Simulation summary

Q: What does SevenNet-0 (machine-learned potential) give for the (0001) surface of Cu2HfP2 in P-3m1 (18.3 Å film)?
A: The surface formation energy is 0.52 J/m2.

Measurements on BaCl2 (Pnma) find a formation enthalpy of -2.966 eV/atom (298 K, experimental value from the JANAF tables).
Task: estimate the TPSS result for BaCl$_2$ in P-62m (remark: doubtful: it includes the strain energy of another functional's geometry).
Answer: E$_f$ -2.59 eV/atom

Task: estimate the GGA-PBEsol result for Ag$_{Fe}$ in FeCoPdNi in Pmmm (25% Ag).
Answer: a 3.579 angstrom, unit-cell edge length b 3.643 angstrom, cell length c 3.715 angstrom, mean dopant–neighbour distance over the 12 closest atoms 2.636 angstrom and relative change in mean atomic volume 2.962 %

Q: What does revPBE give for LaAu2 in Imma?
A: The DOS near E$_F$ (about ±0.4 eV) is 0.724 states/eV per atom.

Q: What does GGA-PBE give for GeC(11-20) surface in R-3m (8.1 Å film)?
A: The average nearest-neighbour interatomic distance is 1.732 angstrom, the vertical distance between the film's topmost and bottommost nuclei is 6.954 angstrom and the minimum distance between any two atoms is 1.332 angstrom.

In experiments on PtSi (Pnma), the work function is 4.97 eV.
Task: estimate the GGA-PBEsol result for orthorhombic PtSi(010) surface in Pnma (9.0 Å film).
Answer: E$_{vac}$ − E$_F$ 5.03 eV

Q: What does WC give for ordered Ta$_{0.5}$Nb$_{0.5}$C(11-20) surface in R-3m (9.4 Å film)?
A: The E$_{vac}$ − E$_F$ is 3.74 eV.

Task: estimate the r²SCAN result for Al$_{In}$ (next to 1 As and 5 P) in In$_3$P$_2$As in I4/mmm (1 in 15).
Answer: DOS near E$_F$ (about ±0.4 eV) 0.436 states/eV per atom